Formula	Symmetry	System	Functional	Calculated band gap Eg [eV]	experimental value
RhCaSi	P4/nmm	-	GAM	0.00	-
Cd2Zn2SSe3	Amm2	-	LDA	0.58	-
Ti2TaS5Se	P3m1	-	r²SCAN+D3(BJ)	0.00	-
AlGa3Sb4	P-43m	P = 8 GPa	r²SCANh	1.36	-
AgSbS	C2/m	P = 3 GPa	WC	0.00	-
titanite-type CaGe2O5	C2/c	+2% biaxial strain in (001), no Poisson relaxation	r2SCAN	3.13	-
Al3InSb4	I-42m	(100) biaxial strain, ε = +1%	r2SCAN	1.21	-
Rb4SeTe	R-3m	(11-20) biaxial strain, ε = -3.6%	evGW0@r²SCAN	3.66	-
AlTaO4 (aluminum orthotantalate)	F-43m	using the AlVO4 cell parameters	PBE0-1/3	8.09	-
Ga2RbCsO4	I-4	-	r²SCANh	4.69	-
InCuSiSe4	I-4	-	PBEsol	1.02	-
KYO2	P63/mmc	-	optPBE-vdW	4.18	-
K2LiYI6	R3	-	r2SCAN	3.78	-
SnRh	P6_3/mmc	using the RhBi cell parameters	r2SCAN	0.00	-
Ca4AsPO	I4mm	-	HSE06	2.03	-
zinc orthosilicate-III	-	under +4.5% shear between [001] and [010]	HSE06	4.64	unstrained Zn2SiO4 (willemite, R-3): band gap 5.4 eV
ScLiTe2	P-3m1	-	r²SCAN0	2.14	-
ScSbSe3	P2_1/m	under uniaxial strain of -1% in the [100] direction	DD-RSH-CAM	1.19	-
VPt3	Pm-3m	+1% uniaxial strain along [111]	r2SCAN	0.00	-
TiYC	P4/nmm	using the YTiO cell parameters	r²SCAN+SOC	0.00	-
InTe (indium(II) telluride)	R-3m	-2.4% biaxial strain in (0001), no Poisson relaxation	HSE06+D3(BJ)	1.03	unstrained InTe (tetragonal TlSe-type, I4/mcm): band gap 0.4 eV (77 K, scanning tunnelling spectroscopy)
RhNbTaTi	F-43m	using the TiTaMoRh cell parameters	HSEsol	0.00	-
GaZnAsS	R3m	(0001) biaxial strain, ε = +1.5%	HSE06	1.89	-
Ta2SiGe3	Cm	-	HISS+SOC	0.00	TaGe1.5Si0.5 (alloy): band gap 0 eV (metallic, no gap)
rhombohedral tetraaluminium tricarbide	-	-3% biaxial strain in (10-10), no Poisson relaxation	HSE06	1.94	unstrained Al4C3 (R-3m): band gap 2.3 eV (single crystal, optical absorption)
scheelite zirconium orthogermanate	-	-	HSE06	5.78	-
SnBa2S4	P2_1/m	-	MS1	2.74	-
AuCN	R3m	-	revM06	6.11	-
In3Co2Ti3	P-62m	-	HSE06	0.00	-
Ga5Al3Sb7As	Pm	-	M06-SX	1.15	-
ZnCuAgGeTe4	I-4	+1.5% biaxial strain in (001), no Poisson relaxation	r2SCAN	0.00	-
CGe2Si5	I-42m	under +1.5% shear between [110] and [001]	GW (G0W0@HSE06)	0.89	-